| crystal | space group | case | theory | remark | result | lab value |
|---|---|---|---|---|---|---|
| (110) Mo2Ti surface | No. 139 | - | r2SCAN | - | r²SCAN adsorption energy of O -2.37 eV; r²SCAN adsorption energy of C 0.22 eV; difference in adsorption energies (C minus O) at the r²SCAN level 2.59 eV | - |
| Ga2Rh3La | No. 191 | neutral Rh-site vacancy | r2SCAN | - | total magnetic moment change ΔM upon vacancy formation 0.00 Bohr magnetons | - |
| (102) ZnCuAgSiTe4 surface | No. 82 | - | r²SCAN+rVV10 | - | surface energy 0.52 J/m² | - |
| ordered Bi4Ge2.5Si0.5O12 | No. 82 | - | r²SCANh | - | calculated minimum direct energy gap 5.00 eV; calculated band gap including spin-orbit coupling 4.49 eV; density ρ 7.03 g/cm3; signed distance to the hull of all other phases (positive above) 1 meV atom⁻¹ | - |
| (100) Mo2N surface | No. 141 | - | r2SCAN | - | work function Φ 3.96 eV | Mo2N (phase not stated): work function 5.33 eV |
| Li2BaSnS4 | I-42m | - | r²SCAN+rVV10 | - | heat of formation -1.47 eV per atom | - |
| Ga16Al16SbAs31 | Fmm2 | - | r²SCANh | - | heat of formation -0.55 eV per atom | - |
| GaGeO3 | No. 162 | vanadium replacing Ga | the study of a defect (r²SCAN, along one configuration coordinate) | - | full width at half maximum of the defect emission at room temperature 0.59 eV; total Huang-Rhys (HR) factor of the defect centre 8.5 | - |
| (11-20) SnAg17Pt9 surface | No. 160 | - | r2SCAN | - | surface energy 1.27 J/m² | - |
| Nb4AlSb2 | I4/mcm | - | r2SCAN | - | heat of formation -0.40 eV per atom | - |
| CsOsRe2Se4Cl3 | Cc | - | r²SCAN+rVV10 | - | average volume per atom 26.9 Å^3/atom | - |
| MoCl3 | No. 163 | - | r²SCAN+U+rVV10 | - | maximum local magnetic moment 2.13 Bohr magnetons; μ_0M_s 0.00 T; FM stabilisation energy against the most favourable competing order -13 meV per magnetic atom | - |
| Lu3Si4 | No. 71 | - | r2SCAN | - | average volume per atom 18.9 Å^3/atom | - |
| CdKAs | No. 129 | - | r2SCAN | - | high-frequency dielectric constant ε∞ (r2SCAN) 8.46 | - |
| ordered In0.5Ga0.5N | No. 26 | N self-interstitial | r2SCAN | may include the filling of a band | interstitial nitrogen binding energy -3.25 eV | - |
| Zn7Pt4La3 | No. 12 | - | r2SCAN | - | bulk modulus 98 GPa | - |
| Li4MnW3O12 | P2 | - | r²SCAN+U | - | density ρ 6.21 g/cm3; signed distance to the hull of all other phases (positive above) 60 meV atom⁻¹ | - |
| zinc-blende CuCl | - | - | r²SCAN+rVV10 | - | average volume per atom 18.9 Å^3/atom | volume 19.90 Å³/atom (diffraction) |
| (10-10) Zr6N surface | No. 164 | - | r2SCAN | - | surface energy 1.90 J/m² | - |
| TiV2C2 | Immm | dilute Cl solute | r2SCAN | - | enthalpy of solution of Cl substituting for C 1.58 eV; C-site substitutional solution enthalpy of Cl at solute saturation 4.18 eV; relaxation volume of Cl on the C site 8.8 Å^3 | - |
| (0001) Y5Ge3 surface | No. 193 | - | r2SCAN | on (0001), next to Y | r2SCAN energy of H2 fragments coadsorbed on neighboring sites -2.32 eV | - |
| Ni8Zn7CuO16 | No. 12 | - | HSE06 | - | maximum local magnetic moment 1.70 Bohr magnetons; μ_0M_s 0.00 T | - |
| SnSc5Te5 | No. 12 | - | r²SCAN+rVV10 | - | average volume per atom 27.2 Å^3/atom | - |
| pyrochlore Sn2Gd2O7 | - | - | an estimate of Ce³⁺'s light (r²SCAN+U ΔSCF and a learned potential's force constants) | - | estimated Stokes shift of the Ce³⁺ emission 0.29 eV; estimated spectral width of each of the two luminescence bands of trivalent cerium at room temperature 234 meV | - |
| Hg3Te2Se | Cc | - | r2SCAN | - | density ρ 7.75 g/cm3; signed distance to the hull of all other phases (positive above) 7 meV atom⁻¹; energy of cohesion 1.62 eV per atom; DOS at EF 0.01 per eV per atom | - |
| Nd4AsS3 | No. 139 | - | r²SCAN+rVV10 | - | bulk modulus 90 GPa | - |
| In6Ni4Y | No. 121 | - | r2SCAN | - | average volume per atom 19.0 Å^3/atom | - |
| Sn3RbAs3 | No. 62 | - | r²SCAN+rVV10 | - | shear modulus 17 GPa; E-modulus 42 GPa | - |
| (100) rock-salt PbTe surface | No. 225 | - | r2SCAN | - | VBM depth below vacuum 4.81 eV | PbTe (Fm-3m): ionisation energy 5 eV (photoemission threshold) |
| (11-21) Cu2Co3Ce surface | No. 191 | - | RPBE | - | surface energy 1.34 J/m² | - |
| CrTi3V8O28 | R-3 | - | r2SCAN | - | heat of formation -2.65 eV per atom | - |
| In3Al | R-3m | (0001) surface | RPBE | relaxed again to a volume 8% larger than its try's | E_ads(N) from RPBE 1.87 eV | - |